First-principles data

| compound | space group | measured | theory | calculated least direct gap [eV] |
|---|---|---|---|---|
| Cu2MgSnS4 | I-4 | Cu2MgSnS4 (I-4): band gap = 1.55 eV (film, optical absorption) | HSE06 | 1.54 |
| InSeBr | P21/c | - | HSE06 | 2.66 |